[M08-SO] lead titanium oxide PbTiO3 (R-3c): optical absorption threshold at 10 per micron = 7.036 eV, spectral reflectance at 589 nm = 14.63 %, real part of the complex refractive index at 589 nm = 2.239, extinction coefficient at 589 nm = 0.000, real part of the complex refractive index at 193 nm = 2.886, extinction coefficient at 193 nm = 0.016; vs experiment: PbTiO3 (tetragonal, P4mm): refractive index 2.75 (at 589 nm)
[hybrid DFT (HSE06)] intermetallic AgPd7Al8 (Cm): DOS within ~0.4 eV of E_F = 0.294 states/eV per atom
[DFT-PBEsol] intermetallic Cs4MgCdSn2 (C2/m): calculated bandgap energy = 0.2 eV
[optPBE-vdW] yttrium manganese iron silicide YMnFeSi2 (C2): magnetic moment = 0.5 μB/atom
[hybrid DFT (HSE06)] Ag2Ba2Te2Se (C2/m): calculated minimum direct band gap = 1.976 eV
[DFT-PBEsol] scandium palladium silicide Sc2PdSi2 (C2/m), uniaxially strained by +2.4% along [001]: V/N = 17 Å³ per atom
[PBEsol+DMFT] intermetallic Sc2Ru4GaSn (P4/mmm): calculated bandgap energy = 0.0 eV
[PBE+U] Gd2Ni7AlP3 (I-4m2): V/N = 14 Å³ per atom
[DFT-PBEsol] intermetallic YNiPb (P63/mmc): V/N = 21 Å³ per atom
[Stillinger-Weber (force field)] Zn4TeSSe2 (Cm), uniaxially strained by -1.2% along [010]: strain energy = 1.196 meV per atom, longitudinal stress in uniaxial tension (+) or compression (−) = -1.357 GPa
[SevenNet-0 (machine-learned potential)] samarium iridium palladium silicide Sm2Ir3PdSi4 (P-4m2): elastic constant C44 = 27.91 GPa, polycrystalline Poisson's ratio ν (Hill average) = 0.416, polycrystalline longitudinal elastic wave velocity v_l = 4.346 km s⁻¹, polycrystalline shear wave velocity = 1.650 km s⁻¹, elastic-constant Debye temperature T_D = 215.0 K
[DFT-PBEsol] Au2CuPO4 (P1), on the lattice of Au2CuAsO4: mean NN distance = 1.747 angstrom, mean distance d_avg of the 4 nearest atoms from the P site = 1.569 angstrom
[N12] magnesium silver manganese oxide MgAg2MnO4 (P2/m), -1.5% equibiaxial strain in (001): V/N = 11 Å³ per atom
[hybrid DFT (HSE06)] orthopyroxene MgGeO3, -0.75% equibiaxial strain in (001): lattice parameter a = 5.313 angstrom, b-axis lattice constant = 18.72 angstrom, lattice parameter c = 9.034 angstrom, mass density = 4.285 g/cm^3, mean NN distance = 1.786 angstrom, shortest O–neighbor distance in the first coordination shell = 1.704 angstrom; vs experiment: MgGeO3 (Pbca): a = 18.815, b = 8.957, c = 5.343 Å (298 K, X-ray powder diffraction, on the paper's own axes); unstrained MgGeO3 (ilmenite, R-3): density 4.97 g/cm³
[PET-OMat-S (machine-learned potential)] intermetallic Ti2CoCu (I4/mmm): V/N = 14 Å³ per atom
[DFT (r2SCAN)] AlGa2AsN2 (C2221): calculated minimum direct band gap = 1.336 eV
[optB86b-vdW] Ni2NbTaTi2Ge10 (I4/mmm): DOS within ~0.4 eV of E_F = 0.504 states/eV per atom
[vdW-DF-C09] InCu2BaSe3S (Cm), uniaxially strained by -1.5% along [010]: calculated bandgap energy = 0.0 eV
[DFT (r2SCAN)] intermetallic Au2InPd7Sn2 (Cm): DOS within ~0.4 eV of E_F = 0.399 states/eV per atom
[PBEsol+SOC] intermetallic CrFe2Pd (Fm-3m) (remark: not the ground state; doubtful): DOS within ~0.2 eV of E_F = 1.981 states/eV per atom, maximum atom-resolved spin moment = 2.199 μ_B, maximum absolute site-resolved orbital moment m_orb = 0.063 μ_B
[PET-OMat-S (machine-learned potential)] manganese tin silicide Mn5Sn2Si (Cmmm): bulk modulus B_0 = 153 GPa
[DFT (r2SCAN)] InAl3PAs3 (P3m1): ΔE_f = -0.6 eV/atom
[MACE-MPA-0 (machine-learned potential)] bismuth indium nitride Bi6In2N (Fm-3m) (remark: without LO-TO splitting): top zone-centre optical mode = 99 cm⁻¹
[DFT-PBEsol] intermetallic V2FeCo3 (C2): ΔE_f = -0.1 eV/atom